compound & symmetry & case & method & result & experimental value \\
\hline
MgCu2-type CePt$_{2}$ & - & - & PBEsol & lattice constant a 7.644 Å & a = 7.71 Å (Cu2Mg type (C15)) \\
layered perovskite distrontium ruthenate & I4/mmm, tetragonal & $\mathrm{Sb_{Ru}}$ defect, 1 in 5 & r²SCAN & lattice constant a 3.892 Å; lattice constant c 12.74 Å; mean distance from the doped site to its 6 nearest neighbours 1.959 Å; change in volume per atom 1.716 % & - \\
monoclinic Al$_{6}$AsSb$_{5}$ & Cm, monoclinic & $\mathrm{P_{Sb}}$ defect (site 4 of 5), 1 in 30 & r²SCAN & lattice constant a 18.70 Å; lattice constant b 4.297 Å; lattice constant c 8.592 Å; mean distance from the doped site to its 4 nearest neighbours 2.436 Å; change in volume per atom -1.012 % & - \\
cubic Zr$_{3}$Au$_{2}$Al & Fd-3m, cubic & $\mathrm{Cu_{Au}}$ defect, 1 in 8 & r²SCAN & lattice constant a 12.31 Å; mean distance from the doped site to its 12 nearest neighbours 2.867 Å; change in volume per atom -1.191 % & - \\
rhombohedral Cd$_{7}$S$_{4}$Se$_{2}$Te & R3m, rhombohedral & - & HSE06 & lattice constant a 4.277 Å; lattice constant c 73.59 Å & - \\
hexagonal W$_{2}$MoSe$_{2}$Te$_{4}$ & P-6m2, hexagonal & - & r²SCAN+rVV10 & lattice constant a 3.457 Å; lattice constant c 21.46 Å & - \\
tetragonal MgZr$_{2}$In & P4/mmm, tetragonal & $\mathrm{Zn_{In}}$ defect, 1 in 8 & r²SCAN & lattice constant a 4.419 Å; lattice constant c 4.424 Å; mean distance from the doped site to its 12 nearest neighbours 3.084 Å; change in volume per atom -1.075 % & - \\
3R delafossite YCuO$_{2}$ & - & $\mathrm{Mn_{Cu}}$ defect, 1 in 7 & HSE06 & lattice constant a 3.529 Å; lattice constant c 17.14 Å; mean distance from the doped site to its 2 nearest neighbours 1.859 Å; change in volume per atom 0.505 % & - \\
MgZn6S7 & R3m & N substituting for S (site 7 of 7), 1 in 21 & r²SCAN & lattice constant a 3.801 Å; lattice constant c 65.43 Å; mean distance from the doped site to its 4 nearest neighbours 1.991 Å; change in volume per atom -2.508 % & - \\
cubic MnHg$_{15}$S$_{16}$ & I-43m, cubic & - & r²SCAN & lattice constant a 11.81 Å & - \\
Cu2MnGeS4 & Pmn21 & - & r²SCAN & lattice constant a 7.570 Å; lattice constant b 6.465 Å; lattice constant c 6.217 Å & a = 7.616, b = 6.517, c = 6.238 Å (295 K, powder XRD, on the paper's own axes) \\
trigonal TaNb$_{2}$MoCo$_{8}$ & P3m1, trigonal & $\mathrm{Ir_{Co}}$ defect (site 2 of 4), 1 in 24 & PBEsol & lattice constant a 4.691 Å; lattice constant c 7.692 Å; mean distance from the doped site to its 6 nearest neighbours 2.430 Å; change in volume per atom 1.172 % & - \\